Simulation summary

When a copper-for-zinc substitution (Cu_Zn) in CdZnO2 [Pmn2_1] (1 in 8) is calculated with HSE06, the theoretical widest gap near the Fermi level is 1.546 eV, the theoretical gap between filled and empty levels is 1.546 eV, the net spin moment of the cell is 1 μB and the largest spin moment on one atom is 0.759 μB. When a neutral vacancy on the oxygen sublattice (V_O) in ilmenite-type NiTiO3 (40-atom cell) is calculated with PBEsol (remark: not the ground state), the theoretical widest gap near the Fermi level is 0.550 eV and the theoretical gap between filled and empty levels is 0.000 eV. When WMoSe4 [P-6m2] (under +2.4% of biaxial strain in the (0001) plane) is calculated with GFN1-xTB (tight binding), the theoretical widest gap near the Fermi level is 0.944 eV and the theoretical gap between filled and empty levels is 0.944 eV. Experiment gives Mo0.5W0.5Se2 (monolayer, P63/mmc) an optical gap of 1.63 eV (monolayer, 12 K, photoluminescence). We ran r2SCAN on a neutral S vacancy in Na2ZnS2 [Ibam] (30-atom cell) and found that its theoretical widest gap near the Fermi level is 2.061 eV and its theoretical gap between filled and empty levels is 2.061 eV. We ran HSE06@PBE on a neutral vacancy on the selenium sublattice (V_Se) (site 1 of 4) in W3MoSe4Te4 [P3m1] (36-atom cell) and found that its theoretical widest gap near the Fermi level is 0.663 eV and its theoretical gap between filled and empty levels is 0.663 eV. When hexagonal La2O3 (under +1.5% of biaxial strain in the (0001) plane) is calculated with HSE06, the theoretical widest gap near the Fermi level is 5.164 eV and the theoretical gap between filled and empty levels is 5.164 eV. In experiments on unstrained La2O3 (P-3m1), the band gap is 5.4 eV (single crystal, optical absorption edge). We ran LDA on a bromine-for-sulfur substitution (Br_S) in BiSbSTe2 [R3m] (1 in 7) and found that its theoretical widest gap near the Fermi level is 0.321 eV and its theoretical gap between filled and empty levels is 0.000 eV. When an antimony-for-germanium substitution (Sb_Ge) (6-fold site) in Ge3Si3N8 [R-3m] (1 in 6) is calculated with PBE+D3(BJ), the theoretical widest gap near the Fermi level is 1.994 eV and the theoretical gap between filled and empty levels is 0.000 eV. When a neutral O vacancy (site 1 of 4) in AgFeMo2O8 [P2] (24-atom cell) is calculated with HSE06 (remark: not the ground state; doubtful), the theoretical widest gap near the Fermi level is 1.110 eV. When Zr substituting for Hf (site 1 of 2) in Hf2Si3C5 [P3m1] (1 in 8) is calculated with PBEsol, the theoretical widest gap near the Fermi level is 1.072 eV and the theoretical gap between filled and empty levels is 1.072 eV. We ran HSE06 on an antimony-for-hafnium substitution (Sb_Hf) in 1T-HfS2 [P-3m1] (under +3% of biaxial strain in the (0001) plane, 1 in 9) and found that its theoretical widest gap near the Fermi level is 1.432 eV, its theoretical gap between filled and empty levels is 0.346 eV and its largest spin moment on one atom is 0.046 μB. Experiment gives undoped HfS2 (P-3m1) a band gap of 1.96 eV. When a neutral oxygen self-interstitial (O_i) in Mg2H2O3 [P-3m1] (28-atom cell) is calculated with r2SCAN, the theoretical widest gap near the Fermi level is 5.066 eV and the theoretical gap between filled and empty levels is 5.066 eV.